Computed values

formula  symmetry  case  theory  remark  result  measured
tetragonal Ba2LuWO6  P4/mmm, #123  P4/mmm ordering, 33% unlike pairs  r2SCAN meta-GGA  -  V/N 14.7 Å³/atom  -
UPt4Ag  F-43m  -  r2SCAN meta-GGA  -  V/N 17.5 Å³/atom  -
WMo2S6  -  2D slab, both in-plane lattice constants changed by +1.5%  HSE06 hybrid DFT  -  mean NN distance 2.401 Å; thickness t measured between outermost atomic centres 3.070 Å; distance from molybdenum to the closest atom in its first coordination shell 2.404 Å; maximum distance from Mo to its first-shell neighbors 2.404 Å  -
orthorhombic WCo5  Cmmm, #65  ε_biax = -1.2% in the (001) plane  GGA-PBEsol  -  density of states within about 0.2 eV of the Fermi energy 1.271 states/eV per atom; spin polarisation of the electronic states near the Fermi level -24.01 %; max. atomic spin moment ms 0.882 μB; elastic strain energy 3.442 meV atom⁻¹; average of the two in-plane principal stresses (tension taken as positive) -4.327 GPa  -
orthorhombic Zr2FeRh  Cmmm, #65  -  GGA-PBEsol  -  V/N 16.4 Å³/atom  -
Ni3Co4Ga  P4/mmm  -  mBEEF  -  computed E_gap 0.00 eV  -
Zn4SeTe2S  Cm  +1.6% uniaxial strain along [001], other dimensions held  MACE-MPA-0 (machine-learned potential)  -  elastic strain energy 1.648 meV atom⁻¹; uniaxial stress (tension positive) 1.282 GPa  -
tetragonal SnGe2SiO8  P-4, #81  -  r2SCAN meta-GGA  -  V/N 16.8 Å³/atom  -
trigonal CaBi2O6  P-31m, #162  ε_biax = +1% in the (10-10) plane  MN15  -  computed E_gap 4.39 eV  -
orthorhombic Cs2CaClI3  Immm, #71  -  r²SCAN0  -  computed E_gap 6.14 eV  -
trigonal Ta2TiSi3C6  P3m1, #156  -  HLE17  doubtful: the average over energy may be far from the value at the Fermi level itself, and can even change the other way  density of states within about 0.4 eV of the Fermi energy 0.329 states/eV per atom  -
tetragonal CaMg2Ge2  I4/mmm, #139  at the lattice parameters of BaMg2Ge2  OFR2  -  density of states within about 0.2 eV of the Fermi energy 0.287 states/eV per atom  -
triclinic C6H10Br2HgN2S4  P-1, #2  -  HSE06+D3  -  computed E_gap 4.06 eV  -
C2N2Se3  Pnma  -  HSE06+D3(BJ)  -  computed Eg (direct) 2.996 eV  -
HfZrTi2Si8  Pm  -1.6% biaxial strain in the (100) plane  r2SCAN meta-GGA  -  computed E_gap 0.00 eV  -
rhombohedral LaH2Br  R-3m, #166  +1.5% shear, axes [11-20] and [0001]  rev-vdW-DF2  -  harmonic mean of the directional hole effective masses 0.605 m_e; elastic strain energy 0.126 meV atom⁻¹; τ 0.146 GPa  -
tetragonal Ba6SiGeO2  I-42m, #121  +3% strain applied along the [110] axis  PET-OMat-S (machine-learned potential)  -  V/N 32.4 Å³/atom  -
monoclinic C12H6N2O2S2  P2_1/c, #14  -  r²SCAN+D3(BJ)  -  distance from hydrogen to the closest atom in its first coordination shell 1.027 Å; maximum distance from H to its first-shell neighbors 1.080 Å  -
tetragonal MgZr2Mo  P4/mmm, #123  -  WC  doubtful: it includes the strain energy of another functional's geometry  heat of formation -0.01 eV atom⁻¹  -
monoclinic PdV2Se6  C2/m, #12  -  rev-vdW-DF2  -  heat of formation -0.55 eV atom⁻¹  -
Ge3Se4  C2/m  -  GGA-PBEsol  -  V/N 22.3 Å³/atom  -
CB4Cl6O  R3m  at 1.5 GPa  PET-OMat-S+D3(BJ) (machine-learned potential)  -  V/N 19.3 Å³/atom  CB4Cl6O (R3m) at ambient pressure: volume 22.69 Å³/atom (292 K, diffraction)
triclinic C18H16N4O2  P-1, #2  under 2 GPa pressure  optB86b-vdW  doubtful  harmonic mean of the directional hole effective masses 3.575 m_e  -
monoclinic KS8  C2/m, #12  under 1.5 GPa pressure  PET-OMAD-S (machine-learned potential)  -  V/N 23.8 Å³/atom  -